| formula | space group | theory | atomic volume [Å^3/atom] | measured |
|---|---|---|---|---|
| davemaoite (calcium metasilicate) | Pm-3m | AM05 | 9.2 | CaSiO3 (P-1): volume = 12.56 Å³/atom (diffraction) |